We ran DFT (r2SCAN) on ZrPd$_{5}$ (Cmmm) and found that its V/N is 15.7 Å³/atom.
Measurements on unstrained Ni3Fe (Pm-3m) find a volume of 11.14 Å³/atom (diffraction). We ran SevenNet-0 (machine-learned potential) on L12 Ni$_{3}$Fe (Pm$\bar{3}$m) (-2% [110] uniaxial strain) and found that its V/N is 11.0 Å³/atom.
When LiLaTe$_{2}$ (P3m1) is calculated with DFT-PBEsol, the V/N is 33.4 Å³/atom.
We ran DFT (r2SCAN) on BaSnS$_{3}$ (C2/m) and found that its V/N is 26.3 Å³/atom.
In experiments on YGa2 (P6/mmm), the volume is 21.10 Å³/atom (diffraction). We ran BEEF-vdW on YGa$_{2}$ (P6/mmm) and found that its V/N is 21.2 Å³/atom.
We ran revTPSS on LiAgB$_{2}$Se$_{4}$ (I$\bar{4}$) and found that its V/N is 18.3 Å³/atom.
When ordered Al$_{0.5}$In$_{0.5}$GaNAs (Pm) (+3% equibiaxial strain in (001)) is calculated with DFT (r2SCAN), the V/N is 18.0 Å³/atom.
When VPd2Pt (P4/mmm) (-0.8% biaxial strain in the (100) plane) is calculated with DFT-PBEsol, the V/N is 14.1 Å³/atom.
When CuAgHgSnS$_{4}$ (I$\bar{4}$) (+2.25% equibiaxial strain in (001)) is calculated with DFT (LDA), the V/N is 21.9 Å³/atom.
We ran hybrid DFT (HSE06) on HgBe$_{3}$S$_{2}$Te$_{2}$ (Cm) and found that its V/N is 22.1 Å³/atom.
We ran PET-MAD-S 1.6 (machine-learned potential) on ordered In$_{0.25}$Ga$_{0.25}$Al$_{0.5}$N (Amm2) and found that its V/N is 11.9 Å³/atom.
We ran PET-OMat-S (machine-learned potential) on InGa4Al3As8 (R3m) and found that its V/N is 24.4 Å³/atom.